Calculated properties

BST 50/50 [Amm2]
functional: PBEsol
formation energy: -3.21 eV/atom

AlSr2SbO6 [Fm-3m], under uniaxial strain of +1.5% in the [110] direction
functional: PBE
remark: without LO-TO splitting
highest optical phonon frequency at Γ: 771 1/cm

PtMn2In6O8 [Fm-3m]
functional: PBE+U
net spin moment: 0.00 Bohr magnetons per atom

strontium zincate [Pnma]
functional: PET-OMat-S (machine-learned potential)
volume: 14.3 Å3/atom
expt.: volume = 13.90 Å³/atom (diffraction)

Ga8P3NAs4 [R3m]
functional: PBEsol
lowest zone-center optical phonon frequency (negative if imaginary): 56.04 1/cm

L12 Pt3Ag [Pm-3m]
functional: PBEsol
remark: doubtful
electronic DOS in a window of about ±0.2 eV centered on the Fermi energy: 0.909 states/eV per atom

NiFeZnO4 [Imma]
functional: r2SCAN
net spin moment: 0.17 Bohr magnetons per atom

Zn2CdSSe2 [P3m1], P = 1 GPa
functional: PBEsol
(V − V_0)/V_0: -1.493 %

TaW3S5Se3 [P3m1]
functional: LDA
electronic DOS in a window of about ±0.4 eV centered on the Fermi energy: 0.226 states/eV per atom

LiBiGe2O6 [P4/mmm]
functional: r2SCAN
lowest zone-center optical phonon frequency (negative if imaginary): -220.0 1/cm

C [Fd-3m]
functional: HSE06
computed direct gap E_g,dir: 6.975 eV
expt.: smallest direct gap = 7.35 eV (diamond)

c-Zr3N4 [I-43d]
functional: PBEsol
conduction-band effective mass: 0.35 m₀

Ga3YN4 [Pmmm], fixed YIn3N4 cell
functional: MS2
remark: doubtful
electronic DOS in a window of about ±0.2 eV centered on the Fermi energy: 0.129 states/eV per atom

tetragonal rutile tin(IV) oxide, under uniaxial strain of +1.5% in the [001] direction
functional: PBEsol
remark: doubtful
harmonic mean of the directional hole effective masses: 1.300 m₀

Pt6GeSi2 [P-62m], biaxially strained by +2% in the (0001) plane, cell otherwise fixed
functional: AM05
electronic DOS in a window of about ±0.2 eV centered on the Fermi energy: 0.223 states/eV per atom

Ti2BiLuO6 [P4/mmm], P = 6 GPa
functional: PBEsol
electronic DOS in a window of about ±0.2 eV centered on the Fermi energy: 0.568 states/eV per atom

Sn2GeSi5 [P-42m]
functional: LDA
remark: doubtful: it includes the strain energy of another functional's geometry
formation energy: 0.11 eV/atom

CaFCl [P4/nmm], biaxial ε_∥ = -0.75%, (001) plane
functional: r2SCAN+D3(BJ)
computed direct gap E_g,dir: 6.258 eV

ilmenite-type magnesium metasilicate, biaxial ε_∥ = -1.5%, (0001) plane
functional: r2SCAN
remark: without LO-TO splitting
highest optical phonon frequency at Γ: 817 1/cm
expt.: unstrained MgSiO3 (R-3): highest zone-centre phonon = 802 cm⁻¹ (powder, 293 K, Raman spectroscopy)

ScInN2 [Pmmn]
functional: RPBE
volume: 12.6 Å3/atom

cubic strontium titanium trioxide
functional: vdW-DF
lowest zone-center optical phonon frequency (negative if imaginary): -172.3 1/cm

Pt2Mn3Re3 [P-6m2]
functional: revTPSS
computed bandgap energy: 0.00 eV

In2Sb2Se3Te3 [Cm]
functional: SevenNet-0+D3(BJ) (machine-learned potential)
formation energy: -0.31 eV/atom

NbTaC2 [P-6m2]
functional: PBE
formation energy: -0.22 eV/atom

laffittite (HgAgAsS3), biaxial ε_∥ = -1%, (001) plane
functional: PBE+D3(BJ)
remark: doubtful
harmonic mean of the directional hole effective masses: 1.093 m₀

CuGdSb2 [P4/nmm], biaxially strained by -1.5% in the (100) plane, cell otherwise fixed
functional: PBE
net spin moment: 1.72 Bohr magnetons per atom

Au2AgN [P4/mmm], biaxial ε_∥ = -1%, (001) plane
functional: PBEsol
strain-induced change in total energy: 3.662 meV/atom
half-trace of the in-plane stress tensor (compression negative): -3.037 GPa

W3NbS7Se [P3m1], under uniaxial strain of +1% in the [1-100] direction
functional: PBE
electronic DOS in a window of about ±0.4 eV centered on the Fermi energy: 0.190 states/eV per atom

Sn3C2Ge [P3m1]
functional: PBE
electronic DOS in a window of about ±0.2 eV centered on the Fermi energy: 0.234 states/eV per atom

Sn2TiS6, nanosheet, +0.75% in-plane biaxial strain
functional: PBEsol
IP: 6.42 eV

Ta2Al3C4 [P63/mmc]
functional: r2SCAN
volume: 11.1 Å3/atom

Zn4STe2Se [Pmm2]
functional: LDA
conduction-band effective mass: 0.11 m₀